crystal; space group; case; measured; method; remark; result
Hg3Zn3SeTe5; P3m1; +1% biaxial strain in the (0001) plane; -; Stillinger-Weber (force field); -; volume 30 Å³/atom
fcc Ir; No. 225; -; volume 14.15 Å³/atom (diffraction); DFT (PBE); -; volume 15 Å³/atom
PbZrO3; No. 38; biaxially strained by +2% in the (001) plane, cell otherwise fixed; -; DFT-LDA; -; me* 0.34 m_0
theta-Al2O3; -; -; volume 9.37 Å³/atom (diffraction); PET-OMAD-S (machine-learned potential); -; volume 9 Å³/atom
Ga3YN4; P-43m; on the lattice of Ga3InN4; -; DFT (PBEsol); -; computed smallest direct gap 2.109 eV
Ti; No. 229; -; -; DFT (PBE); -; "density of states N(E) averaged over approximately EF ± 0.2 eV 2.308 states/eV per atom; average vF 2.984 10⁵ m/s"
rocksalt CsCl; -; -; CsCl (phase not stated): static permittivity 7.2 (single crystal, low frequency); DFT (PBEsol); -; static relative permittivity 6
TiO2(B); C2/m; -; TiO2 (anatase, I41/amd): electron mass 1 m_e (single crystal); GFN1-xTB (tight binding); doubtful; me* 2.45 m_0
Cd3S2Se; No. 146; -; -; PET-MAD-S 1.6+D3(BJ) (machine-learned potential); -; volume 26 Å³/atom
IrSi; P63mc; -; IrSi (MnP type, Pnma): density 13.067 g/cm³ (X-ray density); DFT (PBEsol); -; "ρ_calc 9.757 g cm⁻³; mean nearest-neighbor separation 2.300 angstrom; a-axis lattice constant 3.765 angstrom; lattice parameter c 6.108 angstrom; d_min(Ir–any atom) 2.300 angstrom"
TiSiC2; No. 160; -1% [0001] uniaxial strain; -; PW91; -; computed band gap 1.3 eV
TiTaWN3; Pm; -; -; MACE-MPA-0 (machine-learned potential); -; ΔEf -1.0 eV atom⁻¹
GeSi3; No. 160; -; -; DFT (PBE); -; lowest ω_opt(Γ) (< 0 if imaginary) 94.96 1/cm
YRu2RhSi2; No. 65; -; -; PET-OMat-S (machine-learned potential); without LO-TO splitting; highest optical phonon frequency at Γ 433 1/cm
NiCuIn; No. 156; -; -; DFT (PBE); -; ΔEf 0.1 eV atom⁻¹
half-Heusler LiZnN; -; -0.8% isotropic strain within the (110) plane; unstrained LiZnN (F-43m): band gap 1.91 eV (at an unstated temperature); HSE06@PBE; -; computed band gap 2.0 eV